First-principles data

[DFT (PBEsol)] EuCo2P2 (I4/mmm) (remark: doubtful): average DOS within approximately ±0.2 eV of the Fermi level = 0.946 states/eV per atom, near-EF spin polarization = 54.93 %
[optB86b-vdW] SnReS3Se (P3m1), +2.4% uniaxial strain along [0001]: average DOS within approximately ±0.2 eV of the Fermi level = 0.513 states/eV per atom
[DFT (PBEsol)] TaCu (#166), +1.5% isotropic strain within the (0001) plane: average DOS within approximately ±0.2 eV of the Fermi level = 0.761 states/eV per atom, Fermi-surface average of vF = 5.189 10⁵ m/s, average in-plane normal stress (+ tensile, − compressive) = 5.103 GPa
[DFT (PBEsol)] PdCu₂In₃ (#160), under 4 GPa: average DOS within approximately ±0.2 eV of the Fermi level = 0.368 states/eV per atom
[DFT (PBEsol)] WNb₃ (#123), -0.8% isotropic strain within the (100) plane: average DOS within approximately ±0.2 eV of the Fermi level = 1.070 states/eV per atom, ΔE vs. the undeformed cell = 1.140 meV per atom, average in-plane normal stress (+ tensile, − compressive) = -1.473 GPa
[DFT (PBEsol)] Hf₂Zr₃C₅ (#166), uniaxial strain ε = -1% along [11̄00]: average DOS within approximately ±0.2 eV of the Fermi level = 0.149 states/eV per atom, ΔE vs. the undeformed cell = 1.710 meV per atom, uniaxial stress (+ tensile, − compressive) = -4.264 GPa
[DFT (LDA)] BiMnO3 (R3m) (remark: doubtful): average DOS within approximately ±0.2 eV of the Fermi level = 0.130 states/eV per atom, near-EF spin polarization = 98.79 %
[optB88-vdW] TaWAs₂Cl₂ (#187): average DOS within approximately ±0.2 eV of the Fermi level = 0.548 states/eV per atom
[rSCAN] HfTiN (Pmn21): average DOS within approximately ±0.2 eV of the Fermi level = 0.432 states/eV per atom
[DFT (r2SCAN)] B2 TiPt (#221): average DOS within approximately ±0.2 eV of the Fermi level = 1.325 states/eV per atom, Fermi-surface average of vF = 4.055 10⁵ m/s
[PW91] Zr₄Al₃ (#191), +2.4% isotropic strain within the (0001) plane: average DOS within approximately ±0.2 eV of the Fermi level = 0.506 states/eV per atom
[DFT (PBEsol)] Ti₄CN₃ (#47): average DOS within approximately ±0.2 eV of the Fermi level = 0.386 states/eV per atom
[DFT (PBEsol)] HfTaGeO6 (Imm2): average DOS within approximately ±0.2 eV of the Fermi level = 0.094 states/eV per atom
[TPSS] BaPd₂PAs (#123), +3% isotropic strain within the (001) plane: average DOS within approximately ±0.2 eV of the Fermi level = 0.320 states/eV per atom
[DFT (r2SCAN)] NbTi3Si2Ge2 (Pmm2), -0.8% biaxial strain in the (001) plane: average DOS within approximately ±0.2 eV of the Fermi level = 0.478 states/eV per atom, ΔE vs. the undeformed cell = 2.003 meV per atom, average in-plane normal stress (+ tensile, − compressive) = -2.258 GPa
[revPBE] InBi (P4/nmm): average DOS within approximately ±0.2 eV of the Fermi level = 0.297 states/eV per atom, Fermi-surface average of vF = 6.402 10⁵ m/s
[DFT (PBE)] Pt₆GeAl (#123), under 1.5 GPa: average DOS within approximately ±0.2 eV of the Fermi level = 0.472 states/eV per atom
[DFT (PBE)] FeB (#141): average DOS within approximately ±0.2 eV of the Fermi level = 0.676 states/eV per atom, near-EF spin polarization = -67.70 %, maximum site-projected spin moment = 1.418 μB, E − E(Pnma) = -8.63 meV per atom; vs measured: FeB (Pnma): ordered moment = 1.1 μB (for Fe, 4 K, magnetisation)
[DFT (PBE)] HfZrSe₂Te₂, two-dimensional structure (remark: doubtful): average DOS within approximately ±0.2 eV of the Fermi level = 0.176 states/eV per atom
[DFT (PBE)] Ni₄In₃Al₃ (#10), ε = +2.4% along [100], all other strain components zero: average DOS within approximately ±0.2 eV of the Fermi level = 0.313 states/eV per atom, uniaxial stress (+ tensile, − compressive) = 4.562 GPa
[DFT (PBE)] WTe2, sheet: average DOS within approximately ±0.2 eV of the Fermi level = 0.153 states/eV per atom
[DFT (PBEsol)] CuGaSe₂ (#194), +3% isotropic strain within the (0001) plane (remark: doubtful): average DOS within approximately ±0.2 eV of the Fermi level = 0.038 states/eV per atom
[rev-vdW-DF2] SnZn₃Se₄ (#123) (remark: doubtful): average DOS within approximately ±0.2 eV of the Fermi level = 0.206 states/eV per atom
[DFT (r2SCAN)] SrHfSe₆, two-dimensional structure: average DOS within approximately ±0.2 eV of the Fermi level = 0.293 states/eV per atom
[r2SCAN+rVV10] Ti₂Ni (#140), cell parameters taken from Zr₂Ni: average DOS within approximately ±0.2 eV of the Fermi level = 1.849 states/eV per atom
[PBE+D3(BJ)] AlVAs₂I₂ (#8), uniaxial strain ε = -3% along [010]: average DOS within approximately ±0.2 eV of the Fermi level = 0.378 states/eV per atom, near-EF spin polarization = 13.11 %, maximum site-projected spin moment = 0.713 μB, ΔE vs. the undeformed cell = 6.344 meV per atom, uniaxial stress (+ tensile, − compressive) = -2.499 GPa
[DFT (r2SCAN)] Sc₂AlAs₃ (#187): average DOS within approximately ±0.2 eV of the Fermi level = 0.163 states/eV per atom
[DFT (PBE)] LaAuSn (P63mc) (remark: doubtful): average DOS within approximately ±0.2 eV of the Fermi level = 0.139 states/eV per atom
[DFT (PBE)] MnCoNi6 (P4/mmm), +0.8% biaxial strain in the (001) plane: average DOS within approximately ±0.2 eV of the Fermi level = 1.149 states/eV per atom, near-EF spin polarization = -61.82 %, maximum site-projected spin moment = 3.188 μB
[PW91] MoCo (#187): average DOS within approximately ±0.2 eV of the Fermi level = 1.091 states/eV per atom, Fermi-surface average of vF = 3.631 10⁵ m/s, near-EF spin polarization = -12.93 %, maximum site-projected spin moment = 0.463 μB
[rev-vdW-DF2] FeSe (#129) (remark: doubtful): average DOS within approximately ±0.2 eV of the Fermi level = 0.752 states/eV per atom, Fermi-surface average of vF = 2.489 10⁵ m/s, E − E(P63/mmc) = -162.3 meV per atom
[DFT (PBE)] fcc Ta: average DOS within approximately ±0.2 eV of the Fermi level = 1.194 states/eV per atom, Fermi-surface average of vF = 5.661 10⁵ m/s